Computed values

Compound & Space group & Theory & Bulk modulus [GPa] & experiment \\
\hline
OsPS & #14 & DFT-r2SCAN & 206 & - \\
K$_3$TeO$_3$F$_3$ & #146 & DFT-r2SCAN & 37 & - \\
Ba$_2$Zn$_2$B$_6$O$_{13}$ & #2 & DFT-r2SCAN & 63 & - \\
TiTe (titanium(II) telluride) & #194 & DFT-r2SCAN & 59 & - \\
YAuAl$_3$ & #107 & DFT-r2SCAN & 99 & - \\
Hf$_3$Ni$_2$Rh$_2$As$_4$ & #6 & DFT-r2SCAN & 154 & - \\
chalcopyrite cadmium tin diphosphide & #122 & r2SCAN+rVV10 & 68 & - \\
Mg3ZrPt2 & Pmc21 & DFT-r2SCAN & 99 & - \\
Pd4Pt3P2 & P-1 & DFT-r2SCAN & 182 & - \\
NbV$_2$B & #63 & DFT-r2SCAN & 226 & - \\
La2Ir5Zn5 & Pmmm & DFT-r2SCAN & 157 & - \\
MAX-phase Ti$_2$AlN & - & DFT-r2SCAN & 168 & bulk modulus 169 GPa (powder, synchrotron X-ray diffraction in a diamond anvil cell to about 50 GPa) \\
Ti3AuH3 & Pm-3n & DFT-r2SCAN & 151 & - \\
Ca2Si9B36C & Cm & DFT-r2SCAN & 165 & - \\
SrRhPdP2 & I-4m2 & DFT-r2SCAN & 119 & - \\
NdBi2O4Br & P4/mmm & DFT-r2SCAN & 70 & - \\